First-principles data

Q: What does PBE0@PBE give for a two-dimensional crystal of ordered In0.5Ga0.5S0.5Se0.5 [R3m] (3 ML) (remark: doubtful)?
A: The electron affinity is 4.20 eV.

Q: What does DFT (PBEsol) give for ordered CuIn0.5Al0.5O2 [R-3m]?
A: The lowest optical phonon at the zone centre (negative if imaginary) is 48.58 cm⁻¹.

Q: What does MACE-MPA-0 (machine-learned potential) give for the (010) surface of ZrTiO4 [Pc] (5.0 Å film)?
A: The surface energy is 0.70 J/m2.

Task: estimate the revPBE result for Fe3NiB2 [Fmm2].
Answer: density of states within about 0.4 eV of the Fermi level 0.725 states/eV per atom, spin polarisation near the Fermi level -19.17 % and largest spin moment on one atom 2.043 μB

Q: What does PET-MAD-S 1.6 (machine-learned potential) give for a (010) slab of YScN2 [C2/m] (6.6 Å thin film)?
A: The surface energy is 2.26 J/m2.

Q: What does DFT-LDA give for a sheet of Zr3Se2S4 [P-1] (1 layer)?
A: The electron affinity is 5.48 eV.

Q: What does DFT (PBE) give for NbAu3 [Fm-3m]?
A: The density is 15.98 g/cm³, the mean distance to the nearest neighbour is 2.847 Å, the lattice constant a is 6.575 Å, the mean distance from Nb to its 8 nearest neighbours is 2.847 Å and the mean distance from Au to its 8 nearest neighbours is 2.847 Å.

Q: What does r2SCAN meta-GGA give for a (010) slab of monoclinic sodium hydroxide [P2_1/m] (8.4 Å thin film)?
A: The distance between the film's outermost nuclei is 7.840 Å and the shortest distance between two atoms is 0.960 Å.

Q: What does r2SCAN meta-GGA give for α2-Ti3Ga?
A: The formation energy is -0.36 eV/atom.

Task: estimate the DFT-LDA result for Sb substituting for Ge (site 3 of 9) in SiGe3 [P3m1] (1 in 36).
Answer: calculated gap between filled and empty levels 0.000 eV

Task: estimate the DFT (PBEsol) result for substitutional As on the Ge site (AsGe) in Si2CGe [R3m] (substitution level 1/7) (remark: doubtful: it includes the strain energy of another functional's geometry).
Answer: substitution energy -0.04 eV

Q: What does DFT (PBEsol) give for Sr2CaMgF8 [I4/mmm] (remark: doubtful: the cell and its end members may not have kept one structure)?
A: The energy of mixing from SrCaF4 and SrMgF4 in the P4/mmm structure is 3.280 meV/atom.

Task: estimate the PBE+D3(BJ) result for a two-dimensional crystal of bismuth(III) telluride (Bi2Te3) [R-3m] (2 ML).
Answer: mean distance to the nearest neighbour 3.098 Å, height between the outermost atoms 17.72 Å and mean spacing of the layers 10.16 Å

Q: What does DFT (PBE) give for a (10-10) slab of Sc2AlN3 [P-3m1] (13.4 Å thin film)?
A: The calculated smallest direct gap is 0.984 eV.

Q: What does DFT (PBEsol) give for a (11-20) slab of zinc silicon nitride (ZnSiN2) [R3m] (4.6 Å thin film)?
A: The ionization energy is 5.61 eV.

Q: What does DFT (PBEsol) give for In substituting for Ge in rutile GeO2 [P42/mnm] (1 in 8)?
A: The substitution energy is 2.92 eV.

Task: estimate the LDA (VWN) result for a (11-20) slab of RhCo [R-3m] (7.9 Å thin film).
Answer: net magnetic moment 1.15 μB/atom

Task: estimate the vdW-DF result for B3 aluminum arsenide.
Answer: volume 24.7 Å³/atom
Experiment gives AlAs (F-43m) a volume of 22.67 Å³/atom (diffraction).

Task: estimate the r2SCAN meta-GGA result for ordered Mg0.5Zn0.5S0.75Se0.25 [Pmm2] (remark: doubtful).
Answer: hole mass (harmonic mean over directions) 0.811 m_e

Task: estimate the DFT (PBE) result for Na2LiCu3Cl6 [P31m].
Answer: formation energy -1.09 eV/atom

Task: estimate the DFT (PBEsol) result for substitutional Al on the Pb site (AlPb) in PbCdTe2 [R-3m] (with 25% aluminum).
Answer: density of states within about 0.4 eV of the Fermi level 0.196 states/eV per atom

Q: What does DFT (PBE) give for AuCuSn2 [P-3m1]?
A: The lattice constant a is 4.310 Å, the lattice constant c is 5.335 Å, the density is 9.635 g/cm³, the mean distance to the nearest neighbour is 2.719 Å and the shortest distance between two atoms is 2.668 Å.
When it is measured, a = 4.26, c = 5.269 Å (single crystal, X-ray diffraction).

Q: What does HSE06 hybrid DFT give for a sheet of Al2TeSe (remark: doubtful)?
A: The ionization energy is 5.80 eV.

Task: estimate the PBE+D3(BJ) result for a (10-10) slab of wurtzite lithium chloride (3.4 Å thin film).
Answer: ionization energy 7.88 eV